First-principles data

We ran PET-MAD-S 1.6+D3(BJ) (machine-learned potential) on laitakarite (Bi4Se3) in R-3m, No. 166 (uniaxial [11-20] strain of -1.2%) and found that its ΔE vs. the undeformed cell is 0.429 meV per atom and its stress along the uniaxial loading direction (positive for tension) is -0.393 GPa.

When Hf3GeSn2 in P3m1, No. 156 is calculated with DFT (PBEsol), the formation enthalpy is 0.42 eV atom⁻¹.

We ran DFT-LDA on Cr2NbVO8 in Pmmm, No. 47 and found that its formation enthalpy is -2.64 eV atom⁻¹.

We ran HSE12s on Cd3HgS3Se in Amm2, No. 38 and found that its theoretical electronic band gap is 1.51 eV.

We ran r2SCANh on CaSnO3 in P4/mbm and found that its energy at which optical absorption first reaches 10 per micrometre is 5.047 eV, its reflectance R at λ = 589 nm is 9.820 %, its 589 nm refractive index is 1.913, its extinction coefficient at 589 nm is 0.000, its 193 nm refractive index is 2.212 and its extinction coefficient at 193 nm is 0.337.

When GePb8C3 in P3m1 (+1% biaxial strain in the (0001) plane) is calculated with optB88-vdW, the DOS near EF (about ±0.4 eV) is 0.418 states/eV per atom.

We ran r2SCAN meta-GGA on RbAg3I6 in Cmmm (at 6 GPa) and found that its theoretical electronic band gap is 0.00 eV.

We ran r2SCAN meta-GGA on MnGa4 in Im-3m, No. 229 ((110) biaxial strain, ε = -1%) (remark: not the ground state) and found that its DOS near EF (about ±0.2 eV) is 0.280 states/eV per atom, its spin polarisation in the vicinity of the Fermi level is 66.46 %, its maximum site-projected spin moment is 1.108 Bohr magnetons, its orbital moment m_orb of the most strongly magnetic element is -0.005 Bohr magnetons, its ΔE vs. the undeformed cell is 2.375 meV per atom and its average in-plane stress (tensile positive) is -2.260 GPa. In the lab, unstrained MnGa4 (cubic PtHg4 type, Im-3m) shows an ordered moment of 0.8 μB (for Mn, 1.5 K, neutron powder diffraction).